Calculated properties

ordered CdSe0.5S0.5 (P-4m2, #115) by DFT (PBEsol) => bulk modulus B 56 GPa
Mg3ScO4 (Pm-3m) by r2SCAN meta-GGA => mass per unit volume 3.77 g/cc, energy above the convex hull of competing phases 230 meV/atom, cohesive energy (E_coh) 5.40 eV per atom, density of states at the Fermi energy 0.26 per eV per atom
Gd3AlTa12O36 (Cm), (100) surface by r2SCAN meta-GGA => surface energy γ 1.0 J/m^2
Ta2V3Ru (R-3m) by r2SCAN meta-GGA => net magnetic moment μ 0.0 μ_B/atom
AgMg2AlS4 (I-42m, #121) by G0W0 with spin-orbit coupling => calculated E_gap 4.1 eV
Sc2Co3Si (P63/mmc) by r²SCAN+rVV10 => formation energy per atom -0.5 eV per atom
Ga4SnSb2Se (I-4, #82) by r²SCAN+rVV10 => volume 28 Å³/atom
LiNb3O8 (lithium triniobate) (P2_1/c, #14), start: r²SCAN by GW (G0W0 from r²SCAN) => calculated E_gap 4.8 eV; vs measured: band gap = 3.89 eV (powder, optical absorption edge)
Ca2Pt3O8 (R-3m, #166) by r2SCAN meta-GGA => net magnetic moment μ 0.0 μ_B/atom
NbFeAl (Amm2, #38) by r2SCAN meta-GGA => root-mean-square band velocity at EF 2.03 10⁵ m/s, plasma frequency along the a axis 1.93 eV, unscreened plasma frequency along b 1.98 eV, intraband plasma frequency for c-axis polarisation 2.17 eV
W6Fe7 (R-3m) by r2SCAN meta-GGA => net magnetic moment μ 0.0 μ_B/atom
Zr15WO32 (I-42m) by r²SCAN, from the elastic constants => longitudinal sound velocity vl (polycrystalline average) 6.65 km/s, polycrystalline shear wave velocity vs 3.39 km/s, Debye characteristic temperature from elastic data 473 K
Sr2Rh3Ge (R-3m) by r2SCAN meta-GGA => volume 19 Å³/atom
TiMoRe2 (Fm-3m, #225) by r²SCAN+rVV10 => shear modulus 150 GPa, modulus of elasticity in tension 386 GPa
La2Al17 (R-3m, #166) by r²SCAN+rVV10 => shear modulus 32 GPa, modulus of elasticity in tension 85 GPa
Ag2SiP2 (I-42d, #122) by DD-RSH-CAM with spin-orbit coupling => calculated Eg^dir − Eg (DD-RSH-CAM) 0.02 eV
Ag2CdSnTe4 (I-42m) by the study of doping limits (r²SCAN+rVV10, against HSE06's band edges) => n-type pinning energy below the CBM 0.123 eV, p-type doping limit above the VBM 0.07 eV
(110) ScZrN2 surface (P4/mmm, #123) by RPBE (remark: on (110), O next to Zr, H to N and Zr) => activation barrier Ea for H2O(ads) dissociation calculated with the RPBE functional 0.17 eV, transition-state energy ETS for dissociative adsorption of H2O with the RPBE functional -0.14 eV
HgCTe (Pmma, #51) by r²SCAN+rVV10 => net magnetic moment μ 0.0 μ_B/atom
BiCuSe (Pnma, #62) by r²SCAN+rVV10 => bulk modulus B 52 GPa
Pd3Te (I-4), (130) surface by r2SCAN meta-GGA (remark: perhaps lowered by a distortion) => surface energy γ 0.8 J/m^2
(110) anti-rutile dititanium nitride surface by r2SCAN meta-GGA => surface energy γ 2.5 J/m^2
(10-11) ThIr3 surface (R-3m, #166) by r2SCAN meta-GGA => surface energy γ 2.1 J/m^2
Li2GeO3 (lithium metagermanate) (Cmc2_1, #36), (100) face by r²SCAN+rVV10 => surface energy γ 0.8 J/m^2